We ran SevenNet-l3i5 (machine-learned potential) on BiRuFe2O6 [R3, No. 146] and found that its volume is 12 Å³ per atom. When Cd4S2SeTe [Cmmm, No. 65] is calculated with PET-OMAD-S (machine-learned potential), the volume is 22 Å³ per atom. We ran rev-vdW-DF2 on Sn3Pb3C4Ge2 [P3m1, No. 156] and found that its volume is 22 Å³ per atom. When Au3In5Sn3Sb [Amm2, No. 38] (+1.5% biaxial strain in the (001) plane) is calculated with DFT (PBEsol), the volume is 26 Å³ per atom. We ran DFT (PBEsol) on PbBi2SnO6 [R32] (at 5 GPa) and found that its volume is 16 Å³ per atom. We ran rev-vdW-DF2 on GaBiI [P-3m1, No. 164] and found that its volume is 32 Å³ per atom. When half-Heusler yttrium platinum bismuthide is calculated with DFT (PBE), the volume is 26 Å³ per atom. When CoAl2F9 [Cmcm, No. 63] is calculated with PBE+U, the volume is 13 Å³ per atom. We ran PET-OMat-S (machine-learned potential) on KGdO2 [R-3m, No. 166] and found that its volume is 17 Å³ per atom. Experimentally, unstrained Tc (P63/mmc) has a volume of 14.30 Å³/atom (diffraction). When hcp technetium (+1.2% uniaxial strain along [1-100]) is calculated with DFT (PBEsol), the volume is 14 Å³ per atom. Experiment gives unstrained TiN (Fm-3m) a volume of 9.51 Å³/atom (diffraction). When rock-salt titanium nitride (+0.5% uniaxial strain along [001]) is calculated with PET-OMat-S (machine-learned potential), the volume is 10 Å³ per atom. When Li2TaNbO6 [R3, No. 146] (+1.5% biaxial strain in the (0001) plane) is calculated with DFT (PBE), the volume is 12 Å³ per atom. We ran DFT (PBEsol) on InGaAl2P4 [P3m1, No. 156] (P3m1 order with 40% unlike pairs) and found that its volume is 22 Å³ per atom. When Hf3Nb2WN6 [Cmmm] (at 20 GPa) is calculated with DFT (PBEsol), the volume is 10 Å³ per atom. We ran DFT (PBEsol) on CoNi3GeSi3 [Pm, No. 6] (+2% biaxial strain in the (010) plane) and found that its volume is 12 Å³ per atom. When As2Sb2SeTe5 [Pm, No. 6] is calculated with PBE+D3(BJ), the volume is 28 Å³ per atom. We ran PET-OMAD-S (machine-learned potential) on AuCuSn2 [P-3m1, No. 164] (+0.75% uniaxial strain along [1-100]) and found that its volume is 20 Å³ per atom. When Y2ScInN4 [P2/m, No. 10] is calculated with RPBE, the volume is 14 Å³ per atom. As measured, CuGaO2 (R-3m) at ambient pressure has a volume of 11.32 Å³/atom (diffraction). We ran DFT-LDA on copper gallium oxide [Cmc2_1, No. 36] (at 10 GPa) and found that its volume is 10 Å³ per atom. We ran PBE+D3(BJ) on TaMoS2Se2 [P-6m2] (-3% biaxial strain in the (0001) plane) and found that its volume is 18 Å³ per atom. When In2Al2AsSb3 [Imm2, No. 44] (at 0.5 GPa) is calculated with DFT (PBEsol), the volume is 24 Å³ per atom. We ran r2SCAN meta-GGA on SnH [P4_2/mmc, No. 131] (remark: doubtful: it relaxed to a cell whose proportions differ from the given one's by over 8%) and found that its volume is 17 Å³ per atom. When InGaAl2O6 [Cm, No. 8] is calculated with DFT (PBE), the volume is 11 Å³ per atom. When Zr2NbCN2 [P-3m1, No. 164] is calculated with PET-OMat-S (machine-learned potential), the volume is 12 Å³ per atom. When AlBN2 [R3m, No. 160] is calculated with DFT-LDA, the volume is 8 Å³ per atom. We ran r2SCAN meta-GGA on SrPbZrNbO6 [P4mm, No. 99] (at 5 GPa) and found that its volume is 13 Å³ per atom. We ran rev-vdW-DF2 on boron antimonide [P6_3/mmc, No. 194] and found that its volume is 23 Å³ per atom. Measurements on Na2NiO2 (Cmc21) find a volume of 11.84 Å³/atom (diffraction). When Na2NiO2 [Immm, No. 71] is calculated with vdW-DF-cx, the volume is 12 Å³ per atom. When CuTiPSb [P3m1] (at 2 GPa) is calculated with DFT (PBEsol), the volume is 17 Å³ per atom. When Al2AsP [R3m, No. 160] (+1.5% biaxial strain in the (11-20) plane) is calculated with DFT (PBEsol), the volume is 22 Å³ per atom. When ZrCoBi [F-43m] (-0.75% uniaxial strain along [110]) is calculated with PET-OMAD-S (machine-learned potential), the volume is 19 Å³ per atom. When CoAgBi4 [P2_1/c, No. 14] is calculated with SevenNet-l3i5 (machine-learned potential), the volume is 26 Å³ per atom.